First-principles data

cubic Rb$_2$HgZnF$_6$ (rubidium mercury zinc fluoride) (space group Fm-3m) by r2SCAN meta-GGA => formation energy from the elements -2.51 eV per atom
cubic Li-Be-Zr-Au compound LiBeZrAu (space group F-43m) by PET-OMAD-S+D3(BJ) (machine-learned potential) (remark: without LO-TO splitting) => top zone-centre optical mode 408 cm-1
B3P2Sb (space group P3m1), -1.5% biaxial strain in the (0001) plane by PBEsol on HSE06 bands + spin-orbit coupling => μ$_n$ (directional avg., T = 300 K) 617.5 cm²/(V s), directionally averaged electron mobility in the plane of the applied strain at T = 300 K 566.9 cm²/(V s), out-of-plane electron mobility at 300 K under in-plane strain 718.5 cm²/(V s), hole mobility μ$_h$ at 300 K (averaged over directions) 1662 cm²/(V s), μ$_h$ (strain-plane average, 300 K) 2235 cm²/(V s), μ$_p$ normal to the strained plane at 300 K 514.5 cm²/(V s)
cubic Ta-Mo-Ni-Al compound TaMoNiAl (space group F-43m) by PET-OMat-S (machine-learned potential) => Voigt–Reuss–Hill shear modulus 69.63 GPa, Hill-averaged Young's modulus 185.5 GPa, elastic stiffness constant C$_{11}$ 253.2 GPa, elastic stiffness constant C$_{12}$ 149.2 GPa, elastic stiffness constant C$_{44}$ 84.65 GPa, ν (Hill average) 0.332
tetragonal Nb-Rh-Al compound NbRh$_2$Al$_3$ (space group P4/mmm), +1% isotropic strain within the (001) plane by OFR2 => calculated bandgap energy 0.00 eV
triclinic AgClF$_5$SnTl (space group P1) by r2SCAN meta-GGA => conduction-band effective mass 0.78 m_e
half-Heusler MgPtSb (space group F-43m) by r2SCAN-L => formation energy from the elements -0.70 eV per atom
TiNb2Cr (space group P4/mmm), on the lattice of TiV2Cr by HSE06 hybrid DFT (remark: without LO-TO splitting) => top zone-centre optical mode 350 cm-1
rhombohedral AlCdSbTe (space group R3m) by PET-OMAD-S (machine-learned potential) => cell volume per atom 31.4 Å3/atom
tetragonal Ca-Ti-Ni compound CaTiNi$_2$ (space group P4/mmm) by DFT-LDA => electronic density of states near the Fermi level (within about 0.2 eV) 0.682 states/eV per atom, average band velocity magnitude at E$_F$ 3.300 10⁵ m/s
rock-salt yttrium mononitride, +1.5% isotropic strain within the (001) plane by PET-OMAD-S (machine-learned potential) => cell volume per atom 14.6 Å3/atom [observed: unstrained YN (Fm-3m): volume 14.50 Å³/atom (diffraction)]
orthorhombic Ti-Ru-Ag-Al compound TiRu$_2$AgAl$_2$ (space group Cmmm) by WC => electronic density of states near the Fermi level (within about 0.2 eV) 0.561 states/eV per atom